AgCuAl2 in P-6m2 by DFT (r2SCAN) => volume 14.9 Å³/atom
Sr2CoVO6 (strontium cobalt vanadium oxide) in No. 123 by DFT-PBEsol => ΔEf -2.41 eV atom⁻¹
In2Ga3AuSb6 (indium gallium gold antimonide) in No. 156 by DFT (LDA) => lattice parameter along the a axis 4.350 Å, unit cell dimension c 21.53 Å, calculated density 6.431 g cm⁻³, average nearest-neighbour interatomic distance 2.647 Å
monoclinic HfO2 in P21/c by PET-OMat-S+D3(BJ) (machine-learned potential) => volume 11.5 Å³/atom; vs observed: volume = 11.53 Å³/atom (diffraction)
MnMoP2 (manganese molybdenum phosphide) in No. 164 by DFT-PBEsol => volume 13.1 Å³/atom
Ta4VCN4 in Cm, -1.5% uniaxial strain along [001] by DFT (r2SCAN) => DOS within ~0.2 eV of EF 0.389 states/eV per atom, elastic strain energy 3.960 meV/atom, applied uniaxial stress (σ > 0 for tension) -7.729 GPa
hexagonal barium zirconium selenide by SevenNet-0 (machine-learned potential) => volume 29.2 Å³/atom
γ-vanadium dihydride in No. 225 by DFT-PBE => volume 6.2 Å³/atom; vs observed: volume = 6.49 Å³/atom (diffraction)
molybdenum diselenide, 2D form, -1% in-plane biaxial strain by Stillinger-Weber (force field) => elastic strain energy 2.736 meV/atom, mean in-plane stress (σxx + σyy)/2 (negative in compression) -1.415 N/m
Mn2AsCl in P3m1 by DFT-PBEsol (remark: not the ground state) => volume 23.3 Å³/atom
alpha-titanium in No. 194, +0.8% biaxial strain parallel to (0001) by PET-MAD-S 1.6 (machine-learned potential) => elastic strain energy 1.430 meV/atom, mean in-plane stress σ∥ (positive = tensile) 1.635 GPa
MnCrGe2 (manganese chromium germanide) in No. 225 by DFT-PBE (remark: without LO-TO splitting) => highest phonon wavenumber at q = 0 (without LO–TO splitting) 215 cm^-1